| Compound | Symmetry | Case | Theory | Cell volume per atom [Å3/atom] | measured |
|---|---|---|---|---|---|
| Cl3CsSr | R-3c | - | r2SCAN+rVV10 | 34.8 | - |
| FeO8SbV2 | Imm2 | - | r2SCAN+U | 10.4 | - |
| GePtSc | P-6m2 | without spin polarization | DFT-r2SCAN | 17.3 | - |
| Co3Ga3MnNi | R-3m | - | DFT-PBE | 12.0 | - |
| Be3CuMnTi | R3m | - | DFT-r2SCAN | 10.7 | - |
| HNaSe2V2 | P4/mmm | - | r2SCAN+rVV10 | 17.5 | - |
| AlBe4Fe | F-43m | without spin polarization | DFT-r2SCAN | 8.8 | - |
| AuCsF2 | I4/mcm | - | DFT-r2SCAN | 23.3 | - |
| AlPt4Si | P2_1/m | - | DFT-r2SCAN | 14.6 | - |
| BaGe2HfO8Rb2 | P-3m1 | - | DFT-r2SCAN | 15.6 | - |
| CMnO3 | R32 | - | r2SCAN+U | 10.6 | CMnO3 (R-3c): volume 10.29 Å³/atom (295 K, diffraction) |
| CsCd4Bi3 | P4/mmm | - | r2SCAN+rVV10 | 33.1 | - |
| Ba4Bi4CaCd | I222 | - | DFT-PBEsol | 39.9 | - |
| K2OsBr6 | I4/mmm | - | r2SCAN+rVV10 | 29.8 | K2OsBr6 (Fm-3m): volume 30.35 Å³/atom (diffraction) |
| B4Mn | Pnnm | - | DFT-PBE | 7.2 | B4Mn (C2/m): volume 7.33 Å³/atom (diffraction) |
| In12Ir5 | P4/mmm | - | DFT-r2SCAN | 22.2 | - |